Calculated properties

We ran MACE-MPA-0 (machine-learned potential) on TiCo6Ge3Si3 (P3m1) and found that its B0 is 192 GPa.
When zinc-blende HfC (F-43m) (at 4 GPa) is calculated with MS2, the volume is 15.4 Å³/atom.
When InBAsSb (Pmm2) is calculated with RPBE, the DOS within ~0.2 eV of EF is 0.477 states/eV per atom and the average Fermi velocity is 6.189 10⁵ m/s.
We ran DFT (LDA) on K2TiCl6 (Fm-3m) and found that its enthalpy of formation is -2.00 eV atom⁻¹. Measurements on it find a formation enthalpy of -1747 kJ/mol.
We ran HSE03 on ScInCS (P3m1) and found that its calculated minimum direct band gap is 1.534 eV.
When NaSbOSe (R3m) is calculated with DFT (PBEsol), the calculated electronic band gap is 1.27 eV.
We ran PBE+D3(BJ) on W3MoS8 (P-6m2) and found that its volume is 17.4 Å³/atom.
When YSc2AlN4 (R3m) is calculated with DFT (PBE), the enthalpy of formation is -1.55 eV atom⁻¹.
We ran MACE-MPA-0 (machine-learned potential) on beta-Sn3N4 (remark: without LO-TO splitting) and found that its maximum zone-center phonon frequency (no LO-TO splitting) is 705 cm^-1.
We ran SevenNet-l3i5 (machine-learned potential) on InBN2 (C2/m) (remark: doubtful: it includes the strain energy of another functional's geometry) and found that its enthalpy of formation is -0.04 eV atom⁻¹.
We ran DFT (PBE) on Hf2NbNiSi4 (Pm) and found that its volume is 15.7 Å³/atom.
We ran PET-MAD-S 1.6+D3(BJ) (machine-learned potential) on pyrite-type TiO2 (Pa-3) and found that its Hill-averaged shear modulus GH is 117.3 GPa, its isotropic Young's modulus in the Voigt–Reuss–Hill (VRH) scheme is 307.2 GPa, its C11 is 463.1 GPa, its C12 is 170.6 GPa, its C44 is 101.2 GPa and its Voigt-Reuss-Hill Poisson ratio ν_VRH is 0.309. Experimentally, TiO2 (rutile, P42/mnm) has a shear modulus of 112.4 GPa (ultrasonic), a Young's modulus of 283 GPa (ceramic) and a Poisson's ratio of 0.281 (single crystal, 298 K, Hill average from single-crystal constants, Brillouin scattering).
We ran hybrid DFT (HSE06) on BaSrOSe (P4/mmm) (at a pressure of 4 GPa) and found that its calculated electronic band gap is 2.79 eV.
We ran PET-OMat-S (machine-learned potential) on Tl2LiInCl6 (P-3m1) (+2% uniaxial strain along [0001]) and found that its volume is 29.3 Å³/atom.
We ran PET-OMat-S (machine-learned potential) on ZrNbZn2 (Amm2) and found that its lowest zone-center optical phonon frequency (negative if imaginary) is 97.38 cm^-1.
We ran DFT (LDA) on NiCuAl (I4mm) and found that its DOS within ~0.2 eV of EF is 0.434 states/eV per atom and its average Fermi velocity is 6.774 10⁵ m/s.
We ran WC on TiCrC2 (R-3m) (-2.4% uniaxial strain parallel to [0001]) and found that its DOS within ~0.2 eV of EF is 0.534 states/eV per atom and its average Fermi velocity is 2.795 10⁵ m/s.
We ran DFT (LDA) on ScNbO4 (P-4m2) and found that its volume is 10.3 Å³/atom.
We ran SevenNet-0 (machine-learned potential) on FeCo2Ga (Cmmm) ((001)-plane biaxial strain: +3%, cell clamped out of plane) and found that its energy relative to the unstrained structure is 22.56 meV per atom and its mean biaxial stress (tension positive) is 9.801 GPa.
We ran MS2 on GeTiO4 (P2_1) and found that its calculated minimum direct band gap is 4.796 eV.
We ran DFT (LDA) on HfPbGeSiO8 (P-1) and found that its theoretical density is 8.007 g/cm^3, its average distance from each atom to its closest neighbor is 1.858 Å, its unit-cell edge length a is 4.623 Å, its unit-cell parameter b is 5.476 Å, its cell parameter along the c axis is 5.480 Å and its average of the 6 shortest interatomic distances from the Pb site is 2.139 Å.
When ZrTaGe2 (R-3m) is calculated with DFT (PBE), the theoretical density is 8.988 g/cm^3, the average distance from each atom to its closest neighbor is 2.661 Å, the unit-cell edge length a is 3.792 Å, the cell parameter along the c axis is 18.58 Å and the average of the 6 shortest interatomic distances from the Ge site is 2.682 Å.
We ran SevenNet-l3i5+D3(BJ) (machine-learned potential) on SrPbTiSnO6 (P4mm) and found that its lowest zone-center optical phonon frequency (negative if imaginary) is -107.1 cm^-1.
We ran SevenNet-l3i5 (machine-learned potential) on CdZnSc4O8 (F-43m) and found that its B0 is 139 GPa.
When SnGe7C4 (P3m1) is calculated with DFT (PBEsol), the DOS within ~0.4 eV of EF is 0.168 states/eV per atom.
We ran MS2 on a 2D sheet of CrSBr (in-plane uniaxial ε = +2.4%, ⊥ shortest lattice translation) and found that its IP is 6.60 eV.
We ran DFT (PBEsol) on ScInN2 (R-3m) (+0.8% uniaxial strain parallel to [0001]) and found that its ⟨ε⊥⟩ is -0.160 %.
We ran MACE-MPA-0+D3(BJ) (machine-learned potential) on Ba2SrTi3O9 (P3m1) (+1% uniaxial strain parallel to [1-100]) and found that its volume is 12.8 Å³/atom.
When tetragonal PbTiO3 (+1.6% isotropic strain within the (001) plane) is calculated with DFT (PBEsol) (remark: without LO-TO splitting), the maximum zone-center phonon frequency (no LO-TO splitting) is 614 cm^-1. In the lab, unstrained PbTiO3 (tetragonal perovskite, P4mm) shows a highest zone-centre phonon of 626.8 cm⁻¹ (ceramic, 300 K, unpolarised Raman).
When LiMn2S4 (Fd-3m) (-2.25% uniaxial deformation along [110], cell otherwise fixed) is calculated with DFT (PBE), the total magnetic moment per atom is 0.72 Bohr magnetons per atom.
When Nb3Co3SnGeSi2 (Pm) (-1% uniaxial strain parallel to [100]) is calculated with DFT (r2SCAN), the volume is 15.4 Å³/atom.
When GaAlAs2 (P3m1) (at 1 GPa) is calculated with DFT (PBE), the calculated minimum direct band gap is 0.857 eV.